DFT results

| compound | symmetry | system | method | remark | result | experiment |
|---|---|---|---|---|---|---|
| FeCo4Pd2Pt3 | Pmm2 | - | PBEsol | - | cell length a 2.650 Å; unit cell dimension b 3.675 Å; unit-cell parameter c 13.27 Å; calculated density 14.00 g/cm3; average nearest-neighbor distance 2.615 Å; shortest Fe nearest-neighbour distance 2.631 Å | - |
| Cu4Lu4Se7S | Imm2 | - | WC | - | effective mass of electrons 0.25 m_e | - |
| TaMnPd2 | I4/mmm | - | r2SCAN | not the ground state | density of electronic states g(E) within roughly 0.2 eV on either side of the Fermi level 0.634 states/eV per atom; ⟨v_F⟩ 4.238 10⁵ m/s; spin polarization near the Fermi level -52.69 %; largest single-site spin moment (m_max) 3.647 Bohr magnetons | - |
| Te2I (ditellurium iodide) | C2/m, monoclinic | - | rev-vdW-DF2 | - | lowest ω_opt(Γ) (< 0 if imaginary) 29.12 cm⁻¹ | - |
| CdGe2 | R-3m, rhombohedral | - | r2SCAN | - | density of electronic states g(E) within roughly 0.2 eV on either side of the Fermi level 0.286 states/eV per atom; ⟨v_F⟩ 10.65 10⁵ m/s; G_VRH 17.81 GPa; Young's modulus E in the Hill approximation 48.25 GPa; elastic stiffness c11 98.44 GPa; elastic stiffness c12 31.33 GPa | - |
| MoP2 (molybdenum diphosphide) | C2/m, monoclinic | +1.2% [001] uniaxial strain | r2SCAN | - | cell length a 8.477 Å; unit cell dimension b 3.161 Å; unit-cell parameter c 7.581 Å; calculated density 5.936 g/cm3; average nearest-neighbor distance 2.392 Å; shortest Mo nearest-neighbour distance 2.478 Å | MoP2 (C2/m): c = 7.472 Å (X-ray diffraction, on the paper's own axes) |
| K2AuAgTe2 | C2/m, monoclinic | - | r2SCAN | - | photon energy at which the absorption coefficient reaches 10 μm⁻¹ 2.062 eV; reflectance at 589 nm 27.86 %; index of refraction at 589 nm 3.120; extinction coefficient k at 589 nm 0.571; index of refraction at 193 nm 1.208; extinction coefficient k at 193 nm 1.269 | - |
| CaAgZnSi2 | I-4m2, tetragonal | - | mBEEF | - | density of electronic states g(E) within roughly 0.2 eV on either side of the Fermi level 0.190 states/eV per atom | - |
| RuCo5Cu2 | Immm, orthorhombic | +4.5% [001]/[100] shear strain | MACE-MPA-0 (machine-learned potential) | - | strain energy 9.106 meV atom⁻¹; σ_shear 5.565 GPa | - |
| RbAg2TlSe2 | P-3m1, trigonal | - | HSE06 | - | effective mass of electrons 0.11 m_e | - |
| orthorhombic CsPbBr3 | Pnma | - | HSE06@PBE | - | calculated band gap 3.66 eV | - |
| PoPBr | P3m1, trigonal | - | r²SCAN+rVV10 | - | atomic volume 27.8 Å³ per atom | - |
| Cd4HgTe2Se3 | Cm, monoclinic | - | Stillinger-Weber (force field) | - | atomic volume 30.2 Å³ per atom | - |
| LiNbO3-type zinc metagermanate | - | biaxial ε_∥ = -1.6%, (11-20) plane | rigid-ion Morse (force field) | - | atomic volume 9.3 Å³ per atom | - |
| Nb3Cr | C2/m, monoclinic | - | SevenNet-l3i5 (machine-learned potential) | doubtful: it relaxed to a cell whose proportions differ from the given one's by over 8% | formation energy from the elements 0.13 eV per atom | - |
| C24H20Si | P-421c, tetragonal | (110)-plane biaxial strain: +1%, cell clamped out of plane | rVV10 | doubtful: the cell isn't fully relaxed | directionally averaged hole effective mass (harmonic mean) 2.769 m_e; strain energy 0.296 meV atom⁻¹; average in-plane stress (tensile positive) 0.237 GPa | - |
| Zr2Pt3S3Se7 | P3m1, trigonal | - | LDA | - | calculated band gap 0.00 eV | - |
| NbVRh6 | P-6m2, hexagonal | using the NbVNi6 cell parameters | HSE06 | - | density of electronic states g(E) within roughly 0.2 eV on either side of the Fermi level 0.367 states/eV per atom | - |
| A15 Nb3Si | - | biaxial ε_∥ = -2.25%, (001) plane | LDA | - | density of electronic states g(E) within roughly 0.2 eV on either side of the Fermi level 1.129 states/eV per atom | - |
| La6UO12 | R-3, rhombohedral | - | r2SCAN | - | static ε_r 17.5 | - |
| LaZn5 | F-43m, cubic | - | HSE06 | - | formation energy from the elements -0.14 eV per atom | LaZn5 (P6/mmm): formation enthalpy -188.4 kJ/mol (powder, 298 K, solution calorimetry in liquid tin) |
| Li2CuPS4 | I-42m, tetragonal | - | PBEsol | - | formation energy from the elements -0.72 eV per atom | - |
| Ag3Ga2InSeS5 | P1, triclinic | - | r2SCAN | - | formation energy from the elements -0.60 eV per atom | - |
| TiCl2 (titanium dichloride) | Fmm2, orthorhombic | biaxial ε_∥ = +0.5%, (010) plane | rVV10 | - | strain energy 0.482 meV atom⁻¹; average in-plane stress (tensile positive) 0.776 GPa | - |